Q: What does PBE0, of the electrons alone, at long wavelengths give for LaScO3 (lanthanum scandate) [R3c, rhombohedral]?
A: The index of refraction (n) is 2.070 and the optical birefringence is 0.073.
As measured, LaScO3 (Pnma) has a refractive index of 2.15 (film, ellipsometry at 400 nm).

Q: What does r2SCAN+DMFT at 600 K give for BiNi2O4 [Fd-3m, cubic]?
A: The relative change in ρ at one-tenth of the assumed scattering rate is 38 %, the electronic thermal conductivity κe in the paramagnetic state at 600 K from DMFT is 4.7 W/(m K) and the paramagnetic-state power factor at 600 K from dynamical mean-field theory is 2.0 μW/(cm K²).

Task: estimate the strained cells' levels (r2SCAN, without spin-orbit coupling) result for TaCu3Po4 [P-43m, cubic] (temperature: 900, bands: hse06, carriers: electrons, doping: 19).
Answer: deformation potential Ξ of the conduction band 2.0 eV

Task: estimate the G0W0@r2SCAN result for 2H-tungsten ditelluride [P6_3/mmc, hexagonal].
Answer: n-type Fermi surface complexity factor Nv*K* from G0W0 6.8, smallest principal electron effective mass (G₀W₀) 0.42 m₀, G₀W₀ conduction-band effective mass in the heavy-mass direction 0.67 m₀, assured electron Fermi-surface complexity factor Nv*K* at the G₀W₀ level 5.6 and assured DOS mass md* for electrons from G₀W₀ 1.52 m₀